Calculated properties

zinc-blende BeTe was studied in PET-OMAD-S (machine-learned potential), where its longitudinal speed of sound in a polycrystal equals 4.625 km/s, its transverse speed of sound in a polycrystal equals 2.738 km/s and its elastic Debye temperature equals 321.6 K.

CrH2 in Fm-3m was studied in SevenNet-l3i5 (machine-learned potential) (remark: not the ground state), where its longitudinal speed of sound in a polycrystal equals 7.706 km/s, its transverse speed of sound in a polycrystal equals 3.660 km/s and its elastic Debye temperature equals 683.2 K.

HfCrC2 in P4/mmm was studied in DFT-r2SCAN (remark: not the ground state), where its longitudinal speed of sound in a polycrystal equals 6.342 km/s, its transverse speed of sound in a polycrystal equals 3.516 km/s and its elastic Debye temperature equals 525.0 K.

spinel CdLu<sub>2</sub>S<sub>4</sub> was studied in MACE-MPA-0 (machine-learned potential), where its longitudinal speed of sound in a polycrystal equals 4.082 km/s, its transverse speed of sound in a polycrystal equals 1.959 km/s and its elastic Debye temperature equals 225.3 K.

Within DFT-PBEsol, ZnO in R-3m (using the NiO cell parameters) is found to have a longitudinal speed of sound in a polycrystal of 7.446 km/s, a transverse speed of sound in a polycrystal of 3.515 km/s and an elastic Debye temperature of 571.7 K. Experimentally, unstrained ZnO (P63mc) has a Debye temperature of 414 K (calorimetric, T→0 limit from published cryogenic heat capacities). Experimentally, unstrained ZnO (ZnO structure, P63mc) has a transverse speed of sound of 2.8 km/s (polycrystal). Experimentally, unstrained ZnO (hexagonal, point group 6mm, P63mc) has a longitudinal speed of sound of 6400 m/s (single crystal, extensional mode).

Within PET-OMat-S (machine-learned potential), Ti<sub>4</sub>NiMgO<sub>8</sub> in F-43m is found to have a longitudinal speed of sound in a polycrystal of 7.269 km/s, a transverse speed of sound in a polycrystal of 3.588 km/s and an elastic Debye temperature of 536.8 K.

Within PW91, antiperovskite PbCa<sub>3</sub>O (under 1 GPa) (remark: doubtful) is found to have a longitudinal speed of sound in a polycrystal of 4.835 km/s, a transverse speed of sound in a polycrystal of 2.962 km/s and an elastic Debye temperature of 344.1 K.

Within PET-OMat-S (machine-learned potential), PtCuIr in F-43m is found to have a longitudinal speed of sound in a polycrystal of 3.788 km/s, a transverse speed of sound in a polycrystal of 1.291 km/s and an elastic Debye temperature of 174.3 K.

Within SevenNet-l3i5 (machine-learned potential), TiLi2Al in Fm-3m is found to have a longitudinal speed of sound in a polycrystal of 5.099 km/s, a transverse speed of sound in a polycrystal of 2.924 km/s and an elastic Debye temperature of 391.6 K.

fcc Ag was studied in CHGNet 0.3.0 (machine-learned potential), where its longitudinal speed of sound in a polycrystal equals 3.109 km/s, its transverse speed of sound in a polycrystal equals 1.300 km/s and its elastic Debye temperature equals 167.2 K. Experiment gives it a longitudinal speed of sound of 3.6 km/s (isotropic), a transverse speed of sound of 1590 m/s (from measured elastic properties) and a Debye temperature of 215 K (fcc, 298 K).

ZrSiO<sub>4</sub> in F-43m was studied in MACE-MPA-0 (machine-learned potential), where its longitudinal speed of sound in a polycrystal equals 7.560 km/s, its transverse speed of sound in a polycrystal equals 2.716 km/s and its elastic Debye temperature equals 317.9 K. Experiment gives ZrSiO4 (I41/amd) a Debye temperature of 718 K (single crystal, from elastic constants, mean sound speed from measured single-crystal elastic constants). Experiment gives ZrSiO4 (zircon, metamict) a longitudinal speed of sound of 8.308 km/s (single crystal, 298 K, metamict (radiation-damaged), Hill average from single-crystal elastic constants, ultrasonic pulse) and a transverse speed of sound of 4.479 km/s (single crystal, 298 K, metamict (radiation-damaged), Hill average from single-crystal elastic constants, ultrasonic pulse).

Within MEAM (force field), Mn<sub>3</sub>Fe<sub>5</sub> in Im-3m is found to have a longitudinal speed of sound in a polycrystal of 5.845 km/s, a transverse speed of sound in a polycrystal of 3.176 km/s and an elastic Debye temperature of 461.6 K.

FePd<sub>3</sub> in Pm-3m (using the Ni<sub>3</sub>Fe cell parameters) was studied in EAM (force field), where its longitudinal speed of sound in a polycrystal equals 6.706 km/s, its transverse speed of sound in a polycrystal equals 2.639 km/s and its elastic Debye temperature equals 399.2 K.

Within PET-OMat-S (machine-learned potential), C15 Pt<sub>2</sub>Ca is found to have a longitudinal speed of sound in a polycrystal of 3.964 km/s, a transverse speed of sound in a polycrystal of 2.053 km/s and an elastic Debye temperature of 256.1 K.

Within PET-OMAD-S (machine-learned potential), ZrN in Fm-3m (under 9 GPa) is found to have a longitudinal speed of sound in a polycrystal of 7.880 km/s, a transverse speed of sound in a polycrystal of 4.378 km/s and an elastic Debye temperature of 645.4 K. Experimentally, ZrN (Fm-3m) at ambient pressure has a Debye temperature of 515 K (calorimetric).

Within DFT-r2SCAN, NbN in P6<sub>3</sub>mc is found to have a longitudinal speed of sound in a polycrystal of 6.761 km/s, a transverse speed of sound in a polycrystal of 2.791 km/s and an elastic Debye temperature of 398.6 K. Measurements on NbN (hexagonal epsilon-NbN, P63/mmc) find a longitudinal speed of sound of 8.77 km/s (ceramic, 300 K, ultrasonic interferometry), a transverse speed of sound of 4.91 km/s (ceramic, 300 K, ultrasonic interferometry) and a Debye temperature of 738 K (ceramic, 300 K, from elastic constants, ultrasonic interferometry).

Ba<sub>3</sub>NP in Pm-3m (using the Sr<sub>3</sub>NP cell parameters) was studied in DFT-PBEsol, where its longitudinal speed of sound in a polycrystal equals 4.631 km/s, its transverse speed of sound in a polycrystal equals 2.211 km/s and its elastic Debye temperature equals 252.5 K.

Within vdW-DF2, B1 GaN is found to have a longitudinal speed of sound in a polycrystal of 6.631 km/s, a transverse speed of sound in a polycrystal of 4.090 km/s and an elastic Debye temperature of 608.4 K. Experiment gives GaN (P63mc) a longitudinal speed of sound of 7.8 km/s (from the single-crystal elastic constants), a transverse speed of sound of 4.444 km/s (single crystal, average of measured single-crystal elastic constants) and a Debye temperature of 600 K (298 K).

Co<sub>4</sub>WTa in F-43m was studied in PET-OMat-S (machine-learned potential), where its longitudinal speed of sound in a polycrystal equals 5.374 km/s, its transverse speed of sound in a polycrystal equals 2.963 km/s and its elastic Debye temperature equals 425.9 K.

Within EAM (force field), Cu3Au-type Cu<sub>3</sub>Pd is found to have a longitudinal speed of sound in a polycrystal of 4.123 km/s, a transverse speed of sound in a polycrystal of 1.802 km/s and an elastic Debye temperature of 259.9 K. As measured, Cu3Pd (Fm-3m) has a Debye temperature of 323 K (calorimetric, disordered).

Within SevenNet-l3i5 (machine-learned potential), Co2Li11 in I-43m (remark: not the ground state) is found to have a longitudinal speed of sound in a polycrystal of 5.312 km/s, a transverse speed of sound in a polycrystal of 3.079 km/s and an elastic Debye temperature of 399.9 K.

Within PET-OMAD-S (machine-learned potential), CdNa<sub>6</sub>I<sub>8</sub> in Fm-3m is found to have a longitudinal speed of sound in a polycrystal of 2.485 km/s, a transverse speed of sound in a polycrystal of 1.518 km/s and an elastic Debye temperature of 152.9 K.

InI in Pm-3m was studied in PET-MAD-S 1.6 (machine-learned potential), where its longitudinal speed of sound in a polycrystal equals 2.359 km/s, its transverse speed of sound in a polycrystal equals 1.230 km/s and its elastic Debye temperature equals 122.2 K.

In<sub>3</sub>Lu in Pm-3m was studied in CHGNet 0.3.0 (machine-learned potential), where its longitudinal speed of sound in a polycrystal equals 2.716 km/s, its transverse speed of sound in a polycrystal equals 0.791 km/s and its elastic Debye temperature equals 92.54 K. Measurements on In3Lu (Pm-3m) find a Debye temperature of 151 K (AuCu3 type, single crystal, Bloch-Grüneisen fit to resistivity).